Sr₃CaO₄ (#221) by PBE0 => ε_inf 3.36, wavenumber of the lowest optical phonon at the Γ point 94 cm^-1, maximum zone-center phonon frequency with LO-TO splitting 500 cm^-1
PtHf₁₂Sn₃O₃₂ (#5) by r2SCAN => D_calc 9.16 g cm⁻³, E_compound − E_competing phases 44 meV atom⁻¹, cohesive energy E_c 7.00 eV per atom
MgSiAsP (#24) by r²SCAN+rVV10 => elongation of the crystal's equilibrium form 1, Wulff shape flatness 1.06, fractional area of the dominant set of symmetry-equivalent faces on the Wulff polyhedron 34 %, weighted surface energy γ̄ (Wulff shape) 0.96 J m-2, formation energy ΔE_f for a 5 nm crystallite -0.287 eV per atom, ECS sphericity 0.922
PbIn2S4 (C2/m) by r2SCAN => incompressibility 54 GPa
Mg₃Ag₄In (#166), (011̄5)-oriented surface by r²SCAN+rVV10 => surface energy per unit area 1.12 J m-2
LaRhPdGe2 (P4/nmm) by r2SCAN => theoretical bandgap 0.00 eV
Ba6Ru3O14 (P3), neutral O vacancy, O-rich by r2SCAN => energy of formation 2.02 eV
MgInGaTe₄ (#82) by r²SCAN+rVV10 => incompressibility 30 GPa
PdIn₃₂As₇P₂₄ (#8), (111)-oriented surface by r²SCAN+rVV10 => surface energy per unit area 0.79 J m-2
ZnNb₁₂Se₁₆ (#2) by r²SCAN+rVV10 => shear modulus μ 50 GPa, Young's modulus 125 GPa
kesterite Cu2CdGeSe4 (I-4) by r2SCAN => atomic volume 23.2 Å3/atom
CuHg2GaSe4 (I-4) by HSE06 => theoretical bandgap 0.49 eV
WIr31 (Pm-3m), no spin by r2SCAN => ΔH_f -0.03 eV per atom
ScAsO4 (P2/c), no spin by HSE06 => theoretical bandgap 4.67 eV
Sc4HgS2 (Cmcm) by r²SCAN+rVV10 => ΔH_f -1.44 eV per atom
CoAl₂₄B₇N₃₂ (#1) by r2SCAN => atomic volume 9.7 Å3/atom
SnS (tin(II) sulfide) (#62) by HSE06+D3 => theoretical minimum vertical gap between the valence and conduction bands 1.21 eV, theoretical E_g^SOC 0.91 eV, D_calc 5.43 g cm⁻³, E_compound − E_competing phases -101 meV atom⁻¹; vs observed: smallest direct gap = 1.39 eV (alpha-SnS, orthorhombic Pnma, single crystal, 27 K, spectroscopic ellipsometry), band gap = 1.08 eV (orthorhombic, single crystal, 300 K, indirect, optical absorption), density = 5.08 g/cm³ (orthorhombic)
SrNi3Ge2 (P63/mmc), (0001) surface by RPBE => ΔE_H (RPBE) -0.69 eV
Fe₃₁Pd₃₂Cu (#139) by r2SCAN => D_calc 9.85 g cm⁻³, E_compound − E_competing phases 11 meV atom⁻¹, cohesive energy E_c 4.49 eV per atom, Fermi-level density of states 0.56 per eV per atom
Y₂Be₂GeO₇ (#113) by r2SCAN => D_calc 4.83 g cm⁻³, E_compound − E_competing phases -20 meV atom⁻¹, cohesive energy E_c 6.43 eV per atom
HfMoAl (#63), (011)-oriented surface by r2SCAN => surface energy per unit area 2.38 J m-2
SrBiO3 (P21/c) by r²SCAN+rVV10 => elongation of the crystal's equilibrium form 1, Wulff shape flatness 1.05, fractional area of the dominant set of symmetry-equivalent faces on the Wulff polyhedron 22 %, weighted surface energy γ̄ (Wulff shape) 0.90 J m-2, formation energy ΔE_f for a 5 nm crystallite -1.956 eV per atom, ECS sphericity 0.95
CaHg(CO3)2 (R-3) by G0W0 with the Bethe-Salpeter equation (from r²SCAN) (remark: estimated for the indirect exciton, with the direct one at 4.18 eV) => theoretical optical gap E_opt from G_0W_0 plus the Bethe-Salpeter equation 3.33 eV
Ag₂ZrF₇ (#15) by r²SCAN+rVV10 => atomic volume 11.7 Å3/atom